DFT results

As measured, Pb (Fm-3m) has a longitudinal speed of sound of 2.16 km/s (polycrystal, 295 K), a transverse speed of sound of 690 m/s (polycrystal, 293 K, isotropic, unbounded solid) and a Debye temperature of 88 K (fcc). Calculations on Pb (space group Fm-3m, cubic) with AM05 yield a longitudinal speed of sound of 2.34 km/s, a transverse speed of sound of 1.06 km/s and a Debye temperature of 112 K.

With BLYP, we obtain for spinel Cr2MnS4 (space group Fd-3m, cubic) a longitudinal speed of sound of 5.80 km/s, a transverse speed of sound of 3.20 km/s and a Debye temperature of 395 K.

When Mn2BaSb2 (I4/mmm) is measured, the Debye temperature is 202 K (tetragonal ThCr2Si2-type, calorimetric, heat capacity). With vdW-DF2, we obtain for Mn2BaSb2 (space group I4/mmm, tetragonal) a longitudinal speed of sound of 3.14 km/s, a transverse speed of sound of 1.64 km/s and a Debye temperature of 174 K.

Calculations on NiTa2O6 (space group P42/mnm) with rVV10 yield a longitudinal speed of sound of 6.08 km/s, a transverse speed of sound of 3.21 km/s and a Debye temperature of 460 K.